{"formula": "AlAu", "sg": "P63/mmc, no. 194", "xc": "LDA", "cell volume per atom [Å3/atom]": 17.8}
{"formula": "CuAg2Mo2", "sg": "I4mm, no. 107", "case": "pressurized to 12 GPa", "xc": "HSE06", "calculated VBM–CBM gap [eV]": 0.00}
{"formula": "GaInI6", "sg": "C2, no. 5", "xc": "optB86b-vdW", "remark": "doubtful: it includes the strain energy of another functional's geometry", "formation energy from the elements [eV/atom]": -0.79}
{"formula": "SnSiO4", "sg": "Cmmm, no. 65", "case": "under uniaxial strain of +2% in the [001] direction", "xc": "GGA-PBEsol", "remark": "without LO-TO splitting", "highest phonon wavenumber at q = 0 (without LO–TO splitting) [cm-1]": 822}
{"formula": "TlZnCsF4", "sg": "I4mm, no. 107", "case": "under uniaxial strain of +1% in the [001] direction", "xc": "r²SCAN", "mean transverse normal strain [%]": -0.192}
{"formula": "Sn2CaSe3", "sg": "P-3m1, no. 164", "xc": "DD-RSH-CAM", "calculated Eg^dir [eV]": 0.639}
{"formula": "stannite HgCu2SiTe4", "case": "biaxially strained by +1% in the (110) plane", "xc": "r²SCAN", "lowest ω_opt(Γ) (< 0 if imaginary) [cm-1]": 35.85}
{"formula": "Pt2Ir", "sg": "Immm, no. 71", "xc": "r²SCAN", "cell volume per atom [Å3/atom]": 14.9}
{"formula": "B2 LaMg", "sg": "Pm-3m, no. 221", "xc": "GGA-PBEsol", "lattice parameter a [Å]": 3.905, "crystallographic density Dx [g/cm³]": 4.550, "mean nearest-neighbour (NN) spacing [Å]": 3.382, "measured": "a = 3.965 Å (CsCl type, 298 K)"}
{"formula": "Ta2Si", "sg": "I4/mcm", "xc": "r²SCAN", "lattice parameter a [Å]": 6.172, "lattice constant c [Å]": 5.044, "crystallographic density Dx [g/cm³]": 13.48, "mean nearest-neighbour (NN) spacing [Å]": 2.595, "shortest bond length from Si to its first coordination sphere [Å]": 2.522, "first-shell Si bond distance (max.) [Å]": 2.631, "measured": "a = 6.157, c = 5.039 Å (Al2Cu type, tetragonal), density 13.5 g/cm³ (C16, calculated from lattice constants)"}
{"formula": "SrCaBi4O8", "sg": "Cm", "xc": "MACE-MPA-0+D3(BJ) (machine-learned potential)", "formation energy from the elements [eV/atom]": -1.93}
{"formula": "TaScP", "sg": "P4/nmm, no. 129", "xc": "TPSS", "cell volume per atom [Å3/atom]": 17.3}
{"formula": "ZnNiSi", "sg": "P42/mmc, no. 131", "xc": "LDA", "cell volume per atom [Å3/atom]": 13.4}
{"formula": "In3AlS4", "sg": "Pm-3m, no. 221", "xc": "LDA", "remark": "doubtful", "average DOS within approximately ±0.2 eV of the Fermi level [states/eV per atom]": 0.439}
{"formula": "rhombohedral KNbO3", "sg": "R3m", "case": "+1.5% uniaxial strain along [1-100], other dimensions held", "xc": "PET-OMat-S (machine-learned potential)", "E_strained − E_unstrained [meV per atom]": 1.661, "uniaxial tensile stress (negative in compression) [GPa]": 2.554}
{"formula": "MgTiF6", "sg": "Fm-3m", "xc": "r²SCAN", "static dielectric constant": 6.0}
{"formula": "Co3MoN4", "sg": "Pmn21", "xc": "r²SCAN", "crystallographic density Dx [g/cm³]": 6.900, "mean nearest-neighbour (NN) spacing [Å]": 1.843, "lattice parameter a [Å]": 6.026, "cell parameter along the b axis [Å]": 5.154, "lattice constant c [Å]": 5.095, "avg. NN distance at the Co site (4 neighbors) [Å]": 1.857}
{"formula": "LaBr2I", "sg": "Cmcm, no. 63", "xc": "r²SCAN", "formation energy from the elements [eV/atom]": -2.27}
{"formula": "SnCd2SiAs4", "sg": "I-42m, no. 121", "case": "under uniaxial strain of +1.2% in the [100] direction", "xc": "r2SCAN+SOC", "calculated VBM–CBM gap [eV]": 0.00}
{"formula": "AuAg3CsRbAs2", "sg": "Cm, no. 8", "xc": "r²SCAN", "remark": "without LO-TO splitting", "highest phonon wavenumber at q = 0 (without LO–TO splitting) [cm-1]": 290}
{"formula": "MnLaSbO6", "sg": "P312, no. 149", "xc": "HSE06", "lattice parameter a [Å]": 5.112, "lattice constant c [Å]": 5.216, "crystallographic density Dx [g/cm³]": 5.791, "mean nearest-neighbour (NN) spacing [Å]": 1.968, "shortest bond length from La to its first coordination sphere [Å]": 2.450, "first-shell La bond distance (max.) [Å]": 2.450}
{"formula": "In5N2As3", "sg": "Imm2, no. 44", "xc": "r²SCAN", "cell volume per atom [Å3/atom]": 22.5}
{"formula": "Al3Rh", "sg": "Pmmn, no. 59", "xc": "GGA-PBEsol", "remark": "without LO-TO splitting", "highest phonon wavenumber at q = 0 (without LO–TO splitting) [cm-1]": 441}
{"formula": "Ag4ScZr3", "sg": "I4mm, no. 107", "xc": "GGA-PBEsol", "cell volume per atom [Å3/atom]": 19.3}
{"formula": "GaIn4P4As", "sg": "I-4m2, no. 119", "xc": "GGA-PBEsol", "hole effective mass mh* harmonically averaged over directions [m_e]": 0.093, "Voigt–Reuss–Hill shear modulus [GPa]": 33.51, "VRH Young's modulus [GPa]": 86.19, "elastic constant C11 [GPa]": 118.7, "elastic constant C12 [GPa]": 29.64}
{"formula": "Ga2InP2Sb", "sg": "Cm, no. 8", "xc": "vdW-DF-C09", "calculated VBM–CBM gap [eV]": 0.34}
{"formula": "LiNa2Sb", "sg": "P63/mmc, no. 194", "xc": "mBEEF", "formation energy from the elements [eV/atom]": -0.58}
{"formula": "Ru2VZr", "sg": "P4/mmm, no. 123", "xc": "GGA-PBEsol", "cell volume per atom [Å3/atom]": 15.0}
{"formula": "CsRb3Sr2Ca2As4", "sg": "Fmm2", "case": "at 0.5 GPa", "xc": "r2SCAN0", "calculated Eg^dir [eV]": 2.897}
{"formula": "ZnK2GeCl6", "sg": "R3, no. 146", "case": "+3% (10-10) biaxial strain, out-of-plane dimension fixed", "xc": "GGA-PBEsol", "lowest ω_opt(Γ) (< 0 if imaginary) [cm-1]": 29.96}
{"formula": "LiKTe", "sg": "P-6m2, no. 187", "xc": "r²SCAN", "cell volume per atom [Å3/atom]": 31.9, "measured": "LiKTe (P4/nmm): volume 30.12 Å³/atom (diffraction)"}
{"formula": "Ga3GdO6", "sg": "R3, no. 146", "xc": "AM05+U+SOC", "remark": "doubtful", "hole effective mass mh* harmonically averaged over directions [m_e]": 2.220}